Simulation summary

Pb2Sb2O4ICl [Amm2, no. 38]; DFT (PBEsol); static permittivity: 30.4
L12 Fe3Ni; DFT (PBEsol); net moment: 1.59 μB/atom
RbSb [P21/c, no. 14], (010)-oriented surface, d_slab = 17.9 Å; optPBE-vdW; work function: 3.14 eV
NpNi2 [Fd-3m], Fe substituting for Ni, 6.25% Fe; DFT (PBEsol) (remark: doubtful); density of states within about 0.4 eV of the Fermi level: 1.980 states/eV per atom; spin polarisation near the Fermi level: 58.21 %; net spin moment of the cell: 27.63 μB; largest spin moment on one atom: 3.050 μB
Ti5C4O [Immm, no. 71], (001)-oriented surface, d_slab = 22.8 Å; HSEsol; calculated band gap: 0.00 eV
LiN3 [R-3m, no. 166]; GW (G₀W₀@r2SCAN); calculated band gap: 7.21 eV
Zr5MoRh4 [P4/mmm]; r2SCAN+SOC; density of states within about 0.2 eV of the Fermi level: 0.769 states/eV per atom
FePtPdNi5 [Amm2, no. 38], substitutional gallium on the platinum site (GaPt), 1 in every 4 substituted; optPBE-vdW; density of states within about 0.4 eV of the Fermi level: 1.143 states/eV per atom; net spin moment of the cell: 24.19 μB; largest spin moment on one atom: 2.930 μB
Sn4S5Te3 [P3m1], neutral S vacancy (site 3 of 5), 36-atom cell, from the pure elements; r2SCAN+D3(BJ); defect formation energy: 2.60 eV
YIrAl4Si2 [P4/mmm], Ge substituting for Al, 1 in 16; DFT (LDA) (remark: doubtful: it includes the strain energy of another functional's geometry); substitution energy: 0.89 eV
Heusler NbNi2Sn, (110)-oriented surface, d_slab = 10.8 Å; HSE12s (remark: doubtful: it includes the strain energy of another functional's geometry); surface energy: 1.84 J/m2
Hf4SbAs2P [P-6m2, no. 187]; DFT (r2SCAN); calculated band gap: 0.00 eV
Sr2SnO4 [P42/ncm, no. 138], substitutional rhenium on the strontium site (ReSr), 1 in every 8 substituted; DFT (r2SCAN) (remark: doubtful: the cell isn't fully relaxed); calculated widest gap near the Fermi level: 1.395 eV; calculated gap between filled and empty levels: 0.472 eV; vs observed: undoped Sr2SnO4 (Cmce): optical gap = 4.6 eV (roughly, at an unstated temperature, by optical absorption)
WSn3S4Se4 [R3m, no. 160], neutral tin vacancy defect (VSn), 48-atom cell, μ_i = μ_i(pure element); MS-B86bl (remark: doubtful: it includes the strain energy of another functional's geometry); defect formation energy: 2.07 eV
HfNbC [Cm, no. 8]; DFT (PBEsol); density: 10.64 g/cm³; mean distance to the nearest neighbour: 2.195 Å; lattice constant a: 5.527 Å; lattice constant b: 9.426 Å; lattice constant c: 5.099 Å; β of the conventional cell: 92.16 °
LaPd4Ge2 [P42/mnm, no. 136], (001)-oriented surface, d_slab = 9.8 Å; hybrid DFT (HSE06); calculated band gap: 0.00 eV
Cd2SnBr6 [C2/m]; PBE0; calculated widest gap near the Fermi level: 3.796 eV; calculated gap between filled and empty levels: 3.796 eV
Ta4NbGe3 [I4/mcm, no. 140]; DFT (PBEsol); lowest optical phonon at the zone centre (negative if imaginary): 74.47 cm⁻¹
Mg2Cd2STe3 [Pm, no. 6]; hybrid DFT (HSE06); calculated widest gap near the Fermi level: 1.800 eV; calculated gap between filled and empty levels: 1.800 eV
Cd3Hg2STe4 [R3m, no. 160], (11-20)-oriented surface, d_slab = 9.0 Å; hybrid DFT (HSE06); calculated band gap: 1.81 eV
USn3 [Pm-3m, no. 221], (111)-oriented surface, d_slab = 5.2 Å; DFT (r2SCAN) (remark: not the ground state; doubtful: it includes the strain energy of another functional's geometry); surface energy: 0.56 J/m2
LaNi2In [Pmma, no. 51]; DFT (r2SCAN); lattice constant a: 5.270 Å; lattice constant b: 4.104 Å; lattice constant c: 7.162 Å
Zr6MoAg [C2/m, no. 12]; DFT (LDA); density of states within about 0.2 eV of the Fermi level: 1.065 states/eV per atom
SmScSi [I4/mmm], (100) surface, 4.2 Å film; DFT (PBEsol); calculated band gap: 0.00 eV
Rb2ZrBr6, film, in (111) orientation,, ca. 12 Å thick, in the ordered crystal's own setting; DFT (PBEsol); ionization energy: 6.30 eV
GeO [Imm2], sheet, 2 layers; MVS; ionization energy: 6.19 eV
MnIr3 [P63/mmc, no. 194]; DFT (PBEsol) (remark: not the ground state); density of states within about 0.4 eV of the Fermi level: 1.027 states/eV per atom; spin polarisation near the Fermi level: 38.85 %; shear modulus (Hill average): 164.8 GPa; Young's modulus (Hill average): 421.5 GPa; elastic constant C11: 579.8 GPa; elastic constant C12: 174.6 GPa
UReB3 [P63/mmc, no. 194], substitutional zirconium on the uranium site (ZrU), 1 in every 6 substituted; HISS; density of states within about 0.4 eV of the Fermi level: 0.153 states/eV per atom
D03 Mn3Si; DFT (r2SCAN); lattice constant a: 5.648 Å; vs observed: a = 5.715 Å (diffraction)
Pd3Se4 [C2/m, no. 12]; DFT (r2SCAN); density: 7.642 g/cm³; mean distance to the nearest neighbour: 2.548 Å; lattice constant a: 12.86 Å; lattice constant b: 3.833 Å; lattice constant c: 6.396 Å; β of the conventional cell: 118.9 °
HfZrSn2S8 [C2/m, no. 12], neutral hafnium-on-tin antisite (HfSn), 24-atom simulation cell; DFT (PBEsol); calculated gap between filled and empty levels: 0.037 eV
Ti4RuCoCu2 [P4mm, no. 99]; hybrid DFT (HSE06) (remark: doubtful: it includes the strain energy of another functional's geometry); energy of formation: -0.21 eV/atom